{"formula": "vanadium oxide V2O5", "sg": "#53", "xc": "r²SCAN+rVV10", "volume per atom [A^3/atom]": 12.2, "lab value": "V2O5 (Pmmn): volume 12.91 Å³/atom (diffraction)"}